Compound, Space group, Case, Functional, Remark, Result, lab value
WTiCN, "P-3m1, no. 164", -, GGA-PBEsol, -, mean atomic volume 10.1 Å^3/atom, -
2H-GaAs, -, -, GGA-PBEsol, -, arithmetic mean of the Voigt and Reuss shear moduli 42.77 GPa; aggregate Young's modulus Y (VRH) 106.5 GPa; energy relative to zinc blende 11.90 meV atom⁻¹; νH 0.245; Vickers hardness HV from an empirical formula 6.458 GPa, "GaAs (F-43m): shear modulus = 46.6 GPa, Young's modulus = 116 GPa, Poisson's ratio = 0.25, microindentation hardness = 7.07 GPa"
potassium lithium telluride (KLiTe2), "P63/mmc, no. 194", at 6 GPa, HSE, -, theoretical Eg 0.00 eV, -
tungsten molybdenum silicide (WMoSi4), "P2, no. 3", -, GGA-PBE, doubtful: it includes the strain energy of another functional's geometry, enthalpy of formation -0.33 eV per atom, -
Cd8SSe7, "Pm, no. 6", -, PBE+D3(BJ), -, theoretical Eg 0.68 eV, -
barium strontium tantalum oxide (Ba3SrTa2O9), "P-3m1, no. 164", -2% (11-20) biaxial strain, SevenNet-l3i5 (machine-learned potential), -, strain energy Es 6.828 meV atom⁻¹; mean biaxial stress (tension positive) -3.562 GPa, -
tin chloride (SnCl2), -, 2D sheet, r²SCAN, -, E_vac − E_CBM 4.23 eV, -
intermetallic MgIr6Ga6, "P6/mmm, no. 191", -, MACE-MPA-0 (machine-learned potential), -, enthalpy of formation -0.27 eV per atom, -